With WC, we obtain for CuSnY (space group P4/nmm, no. 129) a D(E) averaged from about 0.2 eV below to about 0.2 eV above E$_F$ of 0.328 states/eV per atom.
Calculations on B20-type manganese monogermanide with HSE yield a D(E) averaged from about 0.2 eV below to about 0.2 eV above E$_F$ of 0.372 states/eV per atom, a spin polarization around the Fermi energy of -14.40 % and a maximum atom-resolved spin moment of 4.107 μB. In experiments on MnGe (P213), the ordered moment is 1.83 μB (B20 cubic, for Mn, 10 K, neutron powder diffraction).
Calculations on Cu$_4$InSn (space group F-43m, no. 216) (on the lattice of AgCu4Sn) with MVS yield a D(E) averaged from about 0.2 eV below to about 0.2 eV above E$_F$ of 0.256 states/eV per atom.
With HSE, we obtain for L12 CoNi$_3$ a D(E) averaged from about 0.2 eV below to about 0.2 eV above E$_F$ of 0.750 states/eV per atom, a spin polarization around the Fermi energy of -75.61 % and a maximum atom-resolved spin moment of 2.135 μB. Experiment gives CoNi3 (Fm-3m) an ordered moment of 1.9 μB (for Co, neutron diffraction).
With r²SCAN, we obtain for Hf$_4$ScTi (space group Amm2, no. 38) (+2.4% biaxial strain in the (100) plane, other dimensions held) a D(E) averaged from about 0.2 eV below to about 0.2 eV above E$_F$ of 0.724 states/eV per atom, an E$_{strained}$ − E$_{unstrained}$ of 17.75 meV/atom and a ⟨σ$_∥$⟩ (tension positive) of 5.206 GPa.
Calculations on La$_4$O (space group Pm-3m, no. 221) (-1.6% biaxial strain in the (110) plane) with HSE yield a D(E) averaged from about 0.2 eV below to about 0.2 eV above E$_F$ of 0.955 states/eV per atom, an E$_{strained}$ − E$_{unstrained}$ of 4.066 meV/atom and a ⟨σ$_∥$⟩ (tension positive) of -1.464 GPa.
Calculations on SrHg3Ga (space group I4mm) (+0.75% uniaxial strain along [100]) with HSEsol yield a D(E) averaged from about 0.2 eV below to about 0.2 eV above E$_F$ of 0.364 states/eV per atom, an E$_{strained}$ − E$_{unstrained}$ of 0.280 meV/atom and a uniaxial tensile stress (negative in compression) of 0.485 GPa.
With GGA-PBEsol, we obtain for InBSb2 (space group P-4m2) (-2% uniaxial strain along [100]) a D(E) averaged from about 0.2 eV below to about 0.2 eV above E$_F$ of 0.158 states/eV per atom, an E$_{strained}$ − E$_{unstrained}$ of 1.505 meV/atom and a uniaxial tensile stress (negative in compression) of -1.013 GPa.
Calculations on LaPtN (space group P42/mmc) with optB88-vdW yield a D(E) averaged from about 0.2 eV below to about 0.2 eV above E$_F$ of 0.493 states/eV per atom.
Calculations on NiSn (space group P63/mmc) (-0.75% uniaxial strain along [0001]) with GGA-PBEsol yield a D(E) averaged from about 0.2 eV below to about 0.2 eV above E$_F$ of 0.509 states/eV per atom, a Fermi-surface average of v$_F$ of 7.183 10⁵ m/s, an E$_{strained}$ − E$_{unstrained}$ of 0.422 meV/atom and a uniaxial tensile stress (negative in compression) of -1.100 GPa.
Calculations on BaWF6 (space group Fm-3m) with r²SCAN+rVV10 (remark: doubtful: the average over energy may be far from the value at the Fermi level itself, and can even change the other way) yield a D(E) averaged from about 0.2 eV below to about 0.2 eV above E$_F$ of 1.958 states/eV per atom.
With HSE, we obtain for Ag$_2$BaCaSn$_2$ (space group Imm2, no. 44) (-0.75% biaxial strain in the (100) plane) a D(E) averaged from about 0.2 eV below to about 0.2 eV above E$_F$ of 0.219 states/eV per atom, an E$_{strained}$ − E$_{unstrained}$ of 0.825 meV/atom and a ⟨σ$_∥$⟩ (tension positive) of -0.625 GPa.
Calculations on Ba2PtAgN (space group P4/mmm) with optB88-vdW yield a D(E) averaged from about 0.2 eV below to about 0.2 eV above E$_F$ of 0.452 states/eV per atom.
With HSE, we obtain for NbRe$_2$V (space group Fm-3m, no. 225) a D(E) averaged from about 0.2 eV below to about 0.2 eV above E$_F$ of 0.185 states/eV per atom, a Fermi-surface average of v$_F$ of 4.246 10⁵ m/s, a Hill shear modulus of 155.0 GPa, an E$_{VRH}$ of 396.6 GPa, an elastic tensor component C$_{11}$ of 569.3 GPa and an elastic tensor component C$_{12}$ of 164.1 GPa.
With WC, we obtain for Hf$_2$PdRu (space group Fm-3m, no. 225) a D(E) averaged from about 0.2 eV below to about 0.2 eV above E$_F$ of 0.751 states/eV per atom and a Fermi-surface average of v$_F$ of 4.497 10⁵ m/s.
Calculations on rhodium (space group P6$_3$/mmc, no. 194) (+2% biaxial strain in the (0001) plane, other dimensions held) with GGA-PBEsol yield a D(E) averaged from about 0.2 eV below to about 0.2 eV above E$_F$ of 1.568 states/eV per atom, a Fermi-surface average of v$_F$ of 3.909 10⁵ m/s, an orientationally averaged unscreened plasma frequency of 7.832 eV, a free-carrier plasma energy in the ab plane of 7.784 eV, a Drude ħω_p (c-axis component) of 7.926 eV and a bulk resistivity × MFP, directional mean of 4.083 10⁻¹⁶ Ω m². In the lab, Rh (Fm-3m) shows a product of resistivity and mean free path of 4.5 10⁻¹⁶ Ω m² (film, by Fuchs' model, Fuchs-Sondheimer fit of resistivity against thickness). In the lab, unstrained Rh (Fm-3m) shows a plasma energy of 4.16 eV (from infrared Drude fit, optical) and a plasma energy of 5.19 eV (from infrared Drude fit, optical).
With vdW-DF3-opt1, we obtain for CoSn2 (space group I4/mcm) a D(E) averaged from about 0.2 eV below to about 0.2 eV above E$_F$ of 0.512 states/eV per atom.
With r²SCAN, we obtain for BRh$_6$Sc$_2$ (space group Fm-3m, no. 225) (on the lattice of Ti2Rh6B) a D(E) averaged from about 0.2 eV below to about 0.2 eV above E$_F$ of 0.547 states/eV per atom.
Calculations on NiPt (space group R-3m, no. 166) (+0.5% biaxial strain in the (11-20) plane) with LDA+SOC yield a D(E) averaged from about 0.2 eV below to about 0.2 eV above E$_F$ of 1.649 states/eV per atom, a maximum atom-resolved spin moment of 0.694 μB and a maximum magnitude of the site-projected orbital moment of 0.066 μB. When unstrained Ni0.5Pt0.5 (alloy, Fm-3m) is measured, the ordered moment is 0.28 μB (for Ni, magnetic diffuse neutron scattering).
With PBEsol+SOC, we obtain for Zr3Co2In3 (space group P-62m) a D(E) averaged from about 0.2 eV below to about 0.2 eV above E$_F$ of 0.549 states/eV per atom.
With r²SCAN, we obtain for AgCdSr$_2$ (space group Amm2, no. 38) (on the lattice of Sr2AgZn) a D(E) averaged from about 0.2 eV below to about 0.2 eV above E$_F$ of 0.660 states/eV per atom and a Fermi-surface average of v$_F$ of 4.402 10⁵ m/s.
With GGA-PBEsol, we obtain for AlHfNiZn (space group F-43m, no. 216) a D(E) averaged from about 0.2 eV below to about 0.2 eV above E$_F$ of 0.369 states/eV per atom, a Fermi-surface average of v$_F$ of 6.043 10⁵ m/s, a Hill shear modulus of 48.97 GPa, an E$_{VRH}$ of 132.2 GPa, an elastic tensor component C$_{11}$ of 185.9 GPa and an elastic tensor component C$_{12}$ of 126.6 GPa.
Calculations on CoNi$_8$ (space group I4/mmm, no. 139) with optB86b-vdW yield a D(E) averaged from about 0.2 eV below to about 0.2 eV above E$_F$ of 1.428 states/eV per atom, a spin polarization around the Fermi energy of -76.94 % and a maximum atom-resolved spin moment of 1.761 μB.
Calculations on CIn$_2$ (space group P6$_3$/mmc, no. 194) with r²SCAN+SOC yield a D(E) averaged from about 0.2 eV below to about 0.2 eV above E$_F$ of 0.058 states/eV per atom.